Simulation summary

1. VWS2Se2 [P-3m1]: rVV10 volume 19.6 Å³ per atom
2. Br [Immm]: PBEsol+D3(BJ) volume 27.3 Å³ per atom; vs measured: Br (Cmce): volume = 32.57 Å³/atom (123 K, diffraction)
3. Sb2AlNAs2 [P-3m1]: DFT-PBEsol volume 18.7 Å³ per atom
4. Mg2GeS4 [Fd-3m]: DFT-PBEsol volume 19.3 Å³ per atom
5. Lu2RhCuGe4 [Amm2], -3% uniaxial strain along [010]: MACE-MPA-0 (machine-learned potential) volume 18.3 Å³ per atom
6. Nb2SeS [Cm]: SevenNet-l3i5 (machine-learned potential) volume 17.3 Å³ per atom
7. Ru2In3Pb [Pmna]: r2SCAN+SOC volume 21.6 Å³ per atom
8. Cu2Ga2S5 [P6_3/mmc]: r2SCAN+rVV10 volume 18.5 Å³ per atom
9. Zn4SSe2Te [R3m]: Stillinger-Weber (force field) volume 23.7 Å³ per atom
10. RuCo5Al4 [P4/mmm], at 5 GPa: DFT-PBEsol volume 11.1 Å³ per atom
11. CrPt2Cd [P4/mmm], +2.4% uniaxial strain along [110]: DFT-PBEsol volume 15.2 Å³ per atom
12. Co2Cu4Al [C2/m], -1% biaxial strain in the (001) plane: PET-OMat-S (machine-learned potential) volume 11.6 Å³ per atom
13. RbKZnSe [F-43m]: SevenNet-0 (machine-learned potential) volume 33.5 Å³ per atom
14. hexagonal GaTe, at 4 GPa: DFT (LDA) volume 26.6 Å³ per atom; vs measured: GaTe (C2/m) at ambient pressure: volume = 29.94 Å³/atom (diffraction)
15. MnRuRhGe [F-43m], -3% biaxial strain in the (001) plane: DFT-PBEsol volume 12.9 Å³ per atom
16. LaLuAl2O6 [R32]: DFT-r2SCAN volume 10.4 Å³ per atom
17. NiAgIn2 [P21/m]: DFT-PBEsol volume 17.9 Å³ per atom
18. wurtzite ZnS [P63mc]: DFT (LDA) volume 18.6 Å³ per atom; vs measured: volume = 19.81 Å³/atom (diffraction)
19. Ca3CdO4 [Pmmm]: DFT-PBEsol volume 13.4 Å³ per atom
20. Ba4Hf3RuO12 [P4/mmm]: SevenNet-0 (machine-learned potential) volume 14.5 Å³ per atom
21. W2Ir3Co3 [P-6m2], +1.5% biaxial strain in the (11-20) plane: PET-OMat-S (machine-learned potential) volume 13.7 Å³ per atom
22. Zr4InBi [Cmmm], +1% biaxial strain in the (100) plane: DFT-r2SCAN volume 23.3 Å³ per atom
23. C29H23OP [Cc], at 1 GPa: HSE06+D3(BJ) volume 9.3 Å³ per atom; vs measured: C29H23OP (Cc) at ambient pressure: volume = 10.57 Å³/atom (273 K, diffraction)
24. Sb2Ga2S3Te3 [R3m]: rev-vdW-DF2 volume 25.4 Å³ per atom
25. Ta8AlP3 [P422]: DFT-r2SCAN volume 15.8 Å³ per atom
26. AgTeS2 [Pmn2_1]: r2SCAN+D3(BJ)-ATM volume 24.2 Å³ per atom
27. Ga4Al2AsSb5 [C2], -0.5% biaxial strain in the (001) plane: DFT-HSE06 volume 27.7 Å³ per atom
28. Cd3HgSe4 [Pm], -2.4% biaxial strain in the (100) plane: DFT (LDA) volume 27.0 Å³ per atom
29. Ag3Au3O4 [R-3m], +1.2% uniaxial strain along [0001]: MACE-MPA-0 (machine-learned potential) volume 17.6 Å³ per atom
30. fluorite-type PbO2: DFT (LDA) volume 12.7 Å³ per atom; vs measured: PbO2 (P42/mnm): volume = 13.88 Å³/atom (diffraction)
31. Cd5Cu [Cmmm]: DFT-r2SCAN volume 19.6 Å³ per atom
32. Fe4CoGa2 [R-3m]: DFT (LDA) volume 10.9 Å³ per atom